DFT results

formula & space group & case & method & remark & result & measured \\
\hline
rutile GeO$_{2}$ & P4$_{2}$/mnm, tetragonal & +2% axial strain along [110] at fixed cross-section & r²SCAN & - & E$_{strained}$ − E$_{unstrained}$ 5.637 meV per atom; σ$_{uniaxial}$ (tensile > 0) 9.390 GPa & - \\
ZrSSe & R-3m & on the lattice of PtSSe & rVV10 & - & mean density of states in a window of roughly ±0.2 eV centred on E$_{F}$ 0.119 states/eV per atom & - \\
As$_{2}$S$_{2}$Se & R3m, rhombohedral & - & r²SCAN+rVV10 & doubtful & hole effective mass m$_{h}$* harmonically averaged over directions 0.403 m₀ & - \\
B$_{2}$O$_{6}$PbSn & R-3, rhombohedral & - & HSE06 & - & ΔE$_{f}$ -2.02 eV/atom & - \\
MnIn2 & P4/mmm & - & HSE06 & - & volume 24.1 Å^3/atom & - \\
IrNiP$_{2}$Y & I-4m2, tetragonal & - & r²SCAN & - & (ρλ)_c 8.812 10⁻¹⁶ Ω m² & - \\
rutile SnO2 & P42/mnm & +1.2% biaxial strain in the (110) plane & r²SCAN & - & calculated minimum direct energy gap 1.523 eV & unstrained SnO2 (P42/mnm): band gap 3.6 eV (300 K, optical) \\
Ag$_{3}$GeS$_{4}$ & I-42m, tetragonal & - & MACE-MPA-0 (machine-learned potential) & - & VRH shear modulus G 12.43 GPa; E$_{VRH}$ 34.33 GPa; elastic stiffness constant C$_{11}$ 56.20 GPa; elastic stiffness constant C$_{12}$ 45.64 GPa; elastic stiffness constant C$_{13}$ 42.97 GPa; elastic stiffness constant C$_{33}$ 56.83 GPa & - \\
ordered Ga$_{0.5}$Al$_{0.5}$BN$_{2}$ & R3m, rhombohedral & biaxially strained by -1% in the (0001) plane & PBEsol & - & calculated E$_{g}$ 2.44 eV & - \\
Hf2CrN & P63/mmc & - & r²SCAN & not the ground state & mean density of states in a window of roughly ±0.2 eV centred on E$_{F}$ 0.580 states/eV per atom; electron spin polarization in an energy window around E$_{F}$ 22.92 %; largest atomic spin magnetic moment 3.082 μ_B & - \\
Ca2LaGaN & P4/mmm & - & MS0 & - & mean density of states in a window of roughly ±0.2 eV centred on E$_{F}$ 0.929 states/eV per atom & - \\
Mo2Ag2Cu & I4mm & at 4 GPa & r²SCAN & - & lowest zone-center optical phonon frequency (negative if imaginary) 82.58 cm^-1 & - \\